When NiZrSnSe3 (space group Cmcm) is calculated with r2SCAN+rVV10, the layer thickness between outermost atomic planes is 5.57 Å, the repeat distance per layer in the bulk is 6.99 Å and the closest atomic contact between neighboring layers is 3.70 Å.
When the Y2MoO6 (110) surface (space group P42/mnm) (terminated by O over 2 O, from the bulk band edges) is calculated with r²SCAN, the electron affinity is 4.55 eV.
When the H interstitial in barium magnesium carbonate (space group R-3) is calculated with r2SCAN with HSE06 band edges, the (1-/1+) CTL above the VBM is 3.08 eV and the (1-/1+) CTL below the CBM is 3.17 eV.
When a K-on-Ba substitution in Ba2MgGa2P4 (space group C2/m) is calculated with r2SCAN with HSE06 band edges (remark: Its formation energy is below zero at every Fermi level, so either the crystal takes up this defect in bulk, or a competing phase that would limit it isn't listed), the (1-/1+) CTL above the VBM is 0.57 eV and the (1-/1+) CTL below the CBM is 0.34 eV.
We ran r2SCAN+rVV10 on a neutral vacant O site in ilmenite TiSnO3 (in the oxygen-rich limit) and found that its formation energy is 5.25 eV.
When a Sb-on-S antisite defect in antimony thiophosphate (space group P-1) (crystallographic site 2i, (x, y, z) = (0.2, 0.87, 0.75)) is calculated with r2SCAN+rVV10 with HSE06 band edges, the ZPL (e⁻ capture at q = 0) is 1.49 eV, the lattice relaxation energy for electron capture by the 0 charge state is 0.60 eV, the average vibrational quantum for electron capture by a centre of charge 0 is 23 meV, the lower bound on the HR factor for electron capture at charge 0 is 25.6, the classical NMP barrier (e⁻ capture, initial charge state 0) is 0.33 eV and the peak emission energy Eem for electron capture at charge 0 (if radiative) is 0.89 eV.
We ran r2SCAN+rVV10 on Au(SeO3)Cl (space group P-1) and found that its cell volume per atom is 17.5 Å^3/atom. When it is measured, the volume is 17.79 Å³/atom (diffraction).
When the Zr–Si complex (Zr_Al–Si_Al) in wurtzite aluminum nitride is calculated with HSE (remark: the host may rearrange around Si_Al–Zr_Al(-2)), the association energy for (Si_Al–Zr_Al)²⁻ from Si_Al¹⁻ + Zr_Al¹⁻ (positive = bound) is 1.48 eV.